First-principles data

| formula | space group | case | method | remark | result | experimental value |
|---|---|---|---|---|---|---|
| La4CuO7 | No. 12 | -0.8% uniaxial strain along [100] | MACE-MPA-0 (machine-learned potential) | - | strain energy per atom 0.378 meV atom⁻¹; σ_uniaxial (tensile > 0) -0.981 GPa | - |
| Sn3Ge5Se8 | Cm | Cm order with 25% unlike pairs | r2SCAN | doubtful: it includes the strain energy of another functional's geometry | energy difference ΔE with respect to the Cm arrangement having 75% dissimilar-atom pairs 3.632 meV atom⁻¹ | - |
| RbCdSbCl6 | P312 | - | BLYP | - | CBM effective mass 1.24 m₀ | - |
| MgTiO3 | P4mm | - | vdW-DF2 | - | formation energy from the elements -3.13 eV atom⁻¹ | MgTiO3 (R-3): formation enthalpy = -1570 kJ/mol, or -3.26 eV/atom (298 K, Kubaschewski's thermochemical tables) |
| MgCdZn2Te4 | P3m1 | - | PBEsol | - | formation energy from the elements -0.48 eV atom⁻¹ | - |
| TiCo5 | No. 216 | +2.25% biaxial strain in the (001) plane, other dimensions held | PBEsol | doubtful | nearest-neighbor distance averaged over all atoms 2.436 Å; minimum distance from Co to its nearest neighbors 2.305 Å; d_max from Co to its first coordination shell 2.848 Å | - |
| TaWSn2S8 | P3m1 | - | LDA | - | DOS near EF (about ±0.4 eV) 0.262 states/eV per atom | - |
| TiPtAl2 | No. 11 | - | PET-OMat-S (machine-learned potential) | - | compression modulus 138 GPa | - |
| PbNb6S16 | No. 38 | - | r2SCAN | - | d_max from Pb to its first coordination shell 3.369 Å | - |
| CaC4O4 | I41/amd | -1.6% uniaxial strain along [100] | LAK | doubtful | directionally averaged hole effective mass (harmonic mean) 3.083 m₀ | - |
| Co2PtNi | No. 38 | -4.5% biaxial strain in the (100) plane | SOGGA | - | calculated energy gap 0.00 eV | - |
| Mn3Co4Ga | No. 141 | - | MACE-MPA-0 (machine-learned potential) | - | formation energy from the elements -0.15 eV atom⁻¹ | - |